First-principles data

PET-OMat-S (machine-learned potential) gives tetragonal Fe4CoNi3 in I4/mmm a volume of 11.2 Å³/atom.
PET-OMat-S (machine-learned potential) gives rhombohedral zinc silicon nitride in R3m a volume of 10.8 Å³/atom.
DFT (r2SCAN) predicts that VB in Fm-3m has a volume of 9.7 Å³/atom. Measurements on VB (Cmcm) find a volume of 9.16 Å³/atom (295 K, diffraction).
PET-MAD-S 1.6 (machine-learned potential) predicts that orthorhombic PdNiGe2 in Pmc2_1 has a volume of 14.7 Å³/atom.
DFT (PBEsol) gives orthorhombic Zn6SeTe5 in Cmmm a volume of 22.0 Å³/atom.
PET-MAD-S 1.6 (machine-learned potential) predicts that hexagonal ZrTi5 in P-6m2 has a volume of 18.5 Å³/atom.
PBE+D3(BJ) predicts that AlB7N6P2 in Cm (at 1.5 GPa) has a volume of 10.4 Å³/atom.
DFT (PBE) predicts that fcc iron in Fm-3m (remark: not the ground state) has a volume of 10.6 Å³/atom. When Fe (Fm-3m) is measured, the volume is 11.89 Å³/atom (diffraction).
DFT (PBEsol) predicts that In4As3N in P-43m has a volume of 24.5 Å³/atom.
DFT (PBE) gives Co4B3 in C2/c (+1% uniaxial strain along [001]) a volume of 8.3 Å³/atom.
DFT (PBEsol) gives CdZnGa4O8 in F-43m (+2.4% uniaxial strain along [110]) a volume of 11.1 Å³/atom.
DFT (r2SCAN) gives monoclinic BaHfGe2Cl in Cc (-1.2% uniaxial strain along [100]) a volume of 26.4 Å³/atom.
MACE-MPA-0 (machine-learned potential) predicts that trigonal Zn4S3O in P3m1 (+1% biaxial strain in the (0001) plane) has a volume of 18.4 Å³/atom.
DFT (PBEsol) gives rhombohedral HgZnAsBr in R3m a volume of 28.9 Å³/atom.
MACE-MPA-0 (machine-learned potential) predicts that monoclinic ordered Ge0.5Si0.5O2 in Cm (Cm order with 75% unlike pairs) has a volume of 19.3 Å³/atom.
SevenNet-0 (machine-learned potential) gives hexagonal CoAg in P-6m2 (-3.6% uniaxial strain along [1-100]) a volume of 14.4 Å³/atom.
SevenNet-l3i5+D3(BJ) (machine-learned potential) gives rhombohedral LiCd5O3F5 in R3m a volume of 15.3 Å³/atom.
GFN1-xTB (tight binding) gives TiO2(B) in C2/m (-1.5% biaxial strain in the (001) plane) a volume of 10.4 Å³/atom. Experimentally, unstrained TiO2 (P42/mnm) has a volume of 10.39 Å³/atom (300 K, diffraction).
PET-MAD-S 1.6 (machine-learned potential) predicts that cubic rubidium hexaiodostannate in Fm-3m (+2.4% biaxial strain in the (001) plane) has a volume of 44.0 Å³/atom. When unstrained Rb2SnI6 (Fm-3m) is measured, the volume is 43.36 Å³/atom (diffraction).
GFN1-xTB (tight binding) predicts that B1 titanium carbide has a volume of 9.8 Å³/atom. As measured, TiC (Fm-3m) has a volume of 10.13 Å³/atom (diffraction).
rev-vdW-DF2 gives SnTiTe4 in P-3m1 (at 6 GPa) a volume of 26.0 Å³/atom.
PBEsol+D3(BJ) predicts that cubic lanthanum hexaboride in Pm-3m (-1.5% uniaxial strain along [001]) has a volume of 9.7 Å³/atom. As measured, unstrained LaB6 (Pm-3m) has a volume of 10.26 Å³/atom (diffraction).
PET-OMat-S (machine-learned potential) predicts that RuAl2Co in Fm-3m has a volume of 12.6 Å³/atom.
vdW-DF2 gives cubic zinc oxide in F-43m a volume of 13.1 Å³/atom. When ZnO (P63mc) is measured, the volume is 11.90 Å³/atom (293 K, diffraction).
revPBE+D3(BJ) predicts that orthorhombic Ga3PAsSb in Imm2 has a volume of 23.9 Å³/atom.
rev-vdW-DF2 predicts that rhombohedral HfSSe in R3m has a volume of 23.6 Å³/atom.
MACE-MPA-0 (machine-learned potential) gives ZrTiGe2Se8 in Immm a volume of 24.7 Å³/atom.
DFT-LDA gives orthorhombic TiSi2O6 in C222 (+3% biaxial strain in the (001) plane) a volume of 15.5 Å³/atom.
DFT-LDA gives hexagonal tungsten disilicide a volume of 13.2 Å³/atom. In experiments on WSi2 (I4/mmm), the volume is 13.48 Å³/atom (diffraction).
DFT (r2SCAN) gives cubic ordered Ba0.5Sr0.5TiO3 in Fm-3m (+0.75% biaxial strain in the (001) plane) a volume of 12.5 Å³/atom.
MACE-MPA-0 (machine-learned potential) gives Ba2ZrTiO6 in P4mm (started as Cm) a volume of 14.5 Å³/atom.
PBE+D3(BJ) gives tetragonal tin monoxide a volume of 17.5 Å³/atom. When SnO (P4/nmm) is measured, the volume is 18.13 Å³/atom (296 K, diffraction).